DFT results

Compound	Symmetry	Method	Shear modulus [GPa]	Young's modulus [GPa]	lab value
TaSeS	P3m1	r²SCAN+rVV10	32	78	-
BiY<sub>3</sub>O<sub>7</sub>	Cmcm, #63	DFT (r2SCAN)	83	212	-
GaTa<sub>4</sub>B	P4/mcc, #124	DFT (r2SCAN)	146	360	-
RhCaSi<sub>3</sub>	I4mm, #107	DFT (PBEsol)	41	109	-
YThMn4Ge4	P4/mmm	DFT (r2SCAN)	59	145	-
NbTi<sub>4</sub>SiSb<sub>2</sub>	I4/mcm, #140	DFT (r2SCAN)	72	183	-
Cu<sub>3</sub>SbS<sub>4</sub>	P-43m, #215	DFT (r2SCAN)	27	73	-
ScZr4Te2Se6	C2/m	DFT (r2SCAN)	34	84	-
SrSc<sub>2</sub>O<sub>4</sub> (strontium scandate)	Cmcm, #63	DFT (r2SCAN)	86	217	-
Sc<sub>5</sub>AsTe<sub>5</sub>	Cm, #8	DFT (r2SCAN)	37	91	-
In<sub>2</sub>SiTe<sub>6</sub>	C2/c, #15	r²SCAN+rVV10	11	26	-
Hf<sub>15</sub>CrO<sub>32</sub>	P1, #1	DFT (r2SCAN)	100	253	-
Ni<sub>6</sub>Mo<sub>2</sub>P<sub>3</sub>	Pmmn, #59	DFT (r2SCAN)	83	222	-
Ti<sub>3</sub>GeC<sub>2</sub> MAX phase	-	r²SCAN+rVV10	142	342	shear modulus = 141 GPa (speed of sound), Young's modulus = 340 GPa (300 K, ultrasonic pulse echo)
AlHf<sub>2</sub>N MAX phase	P6<sub>3</sub>/mmc, #194	DFT-LDA	120	292	-
ZrIr<sub>2</sub>Si	Pnma, #62	DFT (r2SCAN)	94	250	-